Formula	Space group	System	experiment	Method	Remark	Result
AgHgS	Cmcm	-	-	PBEsol	-	ρ_calc 7.816 g/cm^3; mean NN distance 2.496 Å; a 4.525 Å; unit-cell edge length b 8.945 Å; cell parameter along the c axis 7.150 Å; mean bond length between the Hg site and its 3 nearest neighbours 2.817 Å
zinc-blende beryllium sulfide	F-43m	+3% uniaxial strain along [111], other dimensions held	-	PET-OMAD-S (machine-learned potential)	without LO-TO splitting	highest phonon wavenumber at q = 0 (without LO–TO splitting) 558 cm^-1
6H-silicon carbide	P63mc	-	volume = 10.36 Å³/atom (6-layer polytype, diffraction)	PBEsol	-	volume per atom 10 Å^3/atom
CuPt-ordered Ga0.5Al0.5As	-	-	-	PBEsol	-	incompressibility 71 GPa
w-boron nitride	P63mc	at 16 GPa	BN (hexagonal (h-BN), P63/mmc) at ambient pressure: band gap = 5.8 eV (reflection)	HSE06@PBE	-	calculated band-gap energy 6.5 eV
L12 hafnium trialuminide	Pm-3m	-	-	PBEsol	doubtful	DOS within ~0.2 eV of EF 0.457 states/eV per atom; Fermi-surface average of vF 7.648 10⁵ m/s
cristobalite-type boron phosphate	I-4	+1% biaxial strain in the (110) plane	-	PBEsol	-	longitudinal wave velocity of the polycrystalline aggregate 7.029 km s⁻¹; transverse wave speed cT in a polycrystalline solid 4.699 km s⁻¹; θD from elastic constants 691.0 K
tetragonal Sc2InN3	I4/mmm	+1.5% biaxial strain in the (001) plane	-	LDA	doubtful	hole conductivity effective mass (directional harmonic mean) 0.388 m0
fluorite-type nickel disilicide	-	at 8 GPa	-	PBEsol	without LO-TO splitting	highest phonon wavenumber at q = 0 (without LO–TO splitting) 360 cm^-1
rutile zinc fluoride	-	at 4 GPa	ZnF2 (P42/mnm) at ambient pressure: band gap = 7.0 eV	GLLB-SC	-	calculated minimum vertical band gap 6.665 eV
orthorhombic titanium monoboride	Pnma	-	resistivity = 40 μΩ cm (rhombic)	PBEsol	-	ρ(300 K) 15 uOhm cm
zinc-blende ZnO	-	at 2 GPa	ZnO (P63mc) at ambient pressure: volume = 11.90 Å³/atom (293 K, diffraction)	Tersoff (force field)	-	volume per atom 12 Å^3/atom
akimotoite (MgSiO3)	R-3	at 9 GPa	-	GLLB-SC	-	hole conductivity effective mass (directional harmonic mean) 2.873 m0
alpha-beryllium sulfate	-	-2% biaxial strain in the (001) plane	-	HSE06@PBE	-	calculated band-gap energy 9.1 eV
cubic zinc telluride	F-43m	-1.5% biaxial strain in the (110) plane, other dimensions held	unstrained ZnTe (zincblende, F-43m): hole mass = 0.68 m_e (300 K)	PBEsol+D3(BJ)	-	hole conductivity effective mass (directional harmonic mean) 0.199 m0; strain-induced change in total energy 5.220 meV per atom; average in-plane stress (tensile positive) -2.113 GPa
MgZn2O3	P3m1	-	-	SevenNet-0 (machine-learned potential)	-	volume per atom 12 Å^3/atom